compound	symmetry	case	lab value	functional	remark	result
orthorhombic YSeF	Pnma, #62	-	-	DD-RSH-CAM	-	theoretical widest gap near the Fermi level 3.942 eV; theoretical gap between filled and empty levels 3.942 eV
TaCoSi	F-43m	-	-	rVV10	-	theoretical widest gap near the Fermi level 1.260 eV; theoretical gap between filled and empty levels 1.260 eV
monoclinic CuIrS2	P21/m, #11	Ti replacing Ir, substitution level 1/8	-	LC-ωPBE	doubtful: the cell isn't fully relaxed	theoretical widest gap near the Fermi level 6.962 eV; theoretical gap between filled and empty levels 6.962 eV; net spin moment of the cell 1 μB; largest spin moment on one atom 0.872 μB
trigonal Ge6SSe4Te	P3m1, #156	neutral antisite S on the Se sublattice (site 4 of 4), supercell of 36 atoms	-	TASK	-	theoretical widest gap near the Fermi level 0.533 eV; theoretical gap between filled and empty levels 0.533 eV
α-PbO2-type SnO2	Pbcn, #60	-	SnO2 (Pbcn): band gap = 3.74 eV (film, optical transmission)	DFT (PBEsol)	-	theoretical widest gap near the Fermi level 1.251 eV; theoretical gap between filled and empty levels 1.251 eV
chalcopyrite AgGaSe2	I-42d, #122	C replacing Se, substitution level 1/16	undoped AgGaSe2 (I-42d): band gap = 1.83 eV	HSE06 hybrid DFT	-	theoretical widest gap near the Fermi level 0.751 eV; theoretical gap between filled and empty levels 0.558 eV
ilmenite NiTiO3	R-3, #148	Ir replacing Ti, substitution level 1/8	-	PBEsol+U	not the ground state	theoretical widest gap near the Fermi level 1.645 eV; theoretical gap between filled and empty levels 0.000 eV
monoclinic Pb2ZrTiO6	Cm, #8	-	-	HSE06 hybrid DFT	-	theoretical widest gap near the Fermi level 3.894 eV; theoretical gap between filled and empty levels 3.894 eV